{"compound": "A15 Ta₃Sn", "system": "+1% axial strain in the [111] direction", "method": "DFT (r2SCAN)", "mean atomic volume [Å^3/atom]": 18.6, "measured": "unstrained Ta3Sn (Pm-3n): volume = 18.36 Å³/atom (diffraction)"}
{"compound": "Pb3CdSnTe5", "space_group": "R3m", "system": "+1.6% biaxial strain in the (0001) plane, other dimensions held", "method": "DFT (PBEsol)", "mh* (harmonic average over directions) [m_e]": 0.186, "strain-induced change in total energy [meV atom⁻¹]": 4.951, "average in-plane normal stress (+ tensile, − compressive) [GPa]": 1.567}
{"compound": "Sc₂TiInO₆", "space_group": "R3", "method": "DFT (PBEsol)", "magnetization M [μ_B/atom]": 0.10}
{"compound": "K₅Co₂S₄Br", "space_group": "I4mm", "method": "DFT (PBEsol)", "mh* (harmonic average over directions) [m_e]": 2.011, "maximum spin magnetic moment on a single atom [μB]": 1.911}
{"compound": "Sb₈Se₉", "space_group": "R3̄m", "system": "biaxially strained by +2% in the (0001) plane", "method": "r2SCAN+D3(BJ)", "strain-induced change in total energy [meV atom⁻¹]": 5.690, "average in-plane normal stress (+ tensile, − compressive) [GPa]": 1.640}
{"compound": "CuBiO2", "space_group": "P21/m", "system": "-1.5% biaxial strain in the (001) plane", "method": "DFT (PBEsol)", "maximum first-shell bond length around bismuth [angstrom]": 2.669, "strain component in the direction normal to (001) [%]": 2.064}
{"compound": "C4H12Ge", "space_group": "Pnma", "system": "on the lattice of C4H12Si", "method": "r2SCAN+D3(BJ)", "mean nearest-neighbor separation [angstrom]": 1.140, "average Ge-site bond length (4 nearest neighbors) [angstrom]": 1.951}
{"compound": "Sb2SSe2", "space_group": "Cc", "method": "DFT (PBEsol)", "B0 [GPa]": 14}
{"compound": "C₁₄H₁₂N₂Se₄", "space_group": "P1̄", "method": "N12", "remark": "doubtful: it includes the strain energy of another functional's geometry", "heat of formation [eV/atom]": 0.05}
{"compound": "xenon", "space_group": "Im3̄m", "system": "under 1.5 GPa", "method": "TPSSh", "calculated band gap [eV]": 7.46, "measured": "Xe (Fm-3m) at ambient pressure: band gap = 9.28 eV (experimental value quoted from Haensel et al.)"}
{"compound": "NpRu₂Si₂", "space_group": "I4/mmm", "method": "MACE-MPA-0 (machine-learned potential)", "Hill-averaged shear modulus GH [GPa]": 49.20, "VRH Young's modulus [GPa]": 132.1, "elastic stiffness coefficient c11 [GPa]": 177.3, "elastic stiffness coefficient c12 [GPa]": 139.6, "elastic stiffness coefficient c13 [GPa]": 99.47, "elastic stiffness coefficient c33 [GPa]": 226.0}
{"compound": "PuSi₃", "space_group": "P4/mmm", "method": "SevenNet-0 (machine-learned potential)", "elastic Debye temperature θD [K]": 266.9}